Computed values

* Ti3Cu3Ga2B (Amm2): PET-OMat-S (machine-learned potential) shear modulus (Hill average) 29.46 GPa, Young's modulus (Hill average) 81.66 GPa
* Ga₂SbBr (Cm): PBE+D3(BJ) shear modulus (Hill average) 10.72 GPa, Young's modulus (Hill average) 26.32 GPa, Poisson's ratio (Hill average) 0.228
* Ga₅AlSb₆ (C222): PET-MAD-S 1.6 (machine-learned potential) shear modulus (Hill average) 27.72 GPa, Young's modulus (Hill average) 69.97 GPa
* MgHg₃S₂Te₂ (P3m1): PBE+D3(BJ) (remark: doubtful) shear modulus (Hill average) 9.53 GPa, Young's modulus (Hill average) 26.87 GPa, elastic constant C11 61.69 GPa, elastic constant C12 48.96 GPa, elastic constant C13 36.42 GPa, elastic constant C33 76.65 GPa
* LiMg₂Ga (Fm3̄m): MACE-MPA-0 (machine-learned potential) shear modulus (Hill average) 17.14 GPa, Young's modulus (Hill average) 43.71 GPa, elastic constant C11 39.04 GPa, elastic constant C12 29.08 GPa, elastic constant C44 36.58 GPa, Poisson's ratio (Hill average) 0.275
* InGa₂NAs₂ (P3m1): PET-OMat-S (machine-learned potential) shear modulus (Hill average) 15.66 GPa, Young's modulus (Hill average) 43.39 GPa, elastic constant C11 71.59 GPa, elastic constant C12 60.23 GPa, elastic constant C13 42.38 GPa, elastic constant C33 145.0 GPa
* rock-salt niobium monocarbide (Fm3̄m): PET-MAD-S 1.6 (machine-learned potential) shear modulus (Hill average) 104.5 GPa, Young's modulus (Hill average) 269.5 GPa, elastic constant C11 495.4 GPa, elastic constant C12 71.99 GPa, elastic constant C44 62.39 GPa, Poisson's ratio (Hill average) 0.289 [observed: shear modulus = 198 GPa (room-temperature experiment of Brown et al. 1966), Young's modulus = 580 GPa, C11 = 620 GPa (rock salt, single crystal), C12 = 200 GPa (rock salt, single crystal), C44 = 150 GPa (rock salt, single crystal), Poisson's ratio = 0.22 (experiment of Brown et al. 1966)]
* chromium mononitride (I4/mmm): DFT (PBE) shear modulus (Hill average) 147.8 GPa, Young's modulus (Hill average) 369.3 GPa, largest spin moment on one atom 2.339 μB, Poisson's ratio (Hill average) 0.250, longitudinal speed of sound in a polycrystal 8.457 km/s, transverse speed of sound in a polycrystal 4.885 km/s [observed: CrN (B1-NaCl, Fm-3m): Young's modulus = 400 GPa; CrN (Fm-3m): Poisson's ratio = 0.22 (film); CrN (NaCl type): ordered moment = 2.4 μB (for Cr, low temperature, neutron diffraction)]
* NbAlC₂ (P3m1): PET-OMat-S (machine-learned potential) (remark: doubtful) shear modulus (Hill average) 88.38 GPa, Young's modulus (Hill average) 230.4 GPa, elastic constant C11 313.6 GPa, elastic constant C12 195.7 GPa, elastic constant C13 96.12 GPa, elastic constant C33 358.0 GPa
* magnesia (P4₂/mnm): DFT (PBEsol) shear modulus (Hill average) 37.15 GPa, Young's modulus (Hill average) 100.5 GPa, elastic constant C11 126.2 GPa, elastic constant C12 98.21 GPa, elastic constant C13 98.59 GPa [observed: MgO (Fm-3m): shear modulus = 129 GPa (isotropic-solid value); MgO (phase not stated): Young's modulus = 310 GPa (single crystal, 298 K, whisker, along whisker axis)]
* ScBa2Cu3O7 (Pmmm): SevenNet-0 (machine-learned potential) shear modulus (Hill average) 45.52 GPa, Young's modulus (Hill average) 118.9 GPa, Poisson's ratio (Hill average) 0.305, longitudinal speed of sound in a polycrystal 5.213 km/s, transverse speed of sound in a polycrystal 2.759 km/s, elastic Debye temperature 387.6 K
* TaNiSi₂ (I4/mmm): PET-OMat-S (machine-learned potential) shear modulus (Hill average) 39.32 GPa, Young's modulus (Hill average) 109.2 GPa, elastic constant C11 211.9 GPa, elastic constant C12 197.1 GPa, elastic constant C13 97.05 GPa, elastic constant C33 269.6 GPa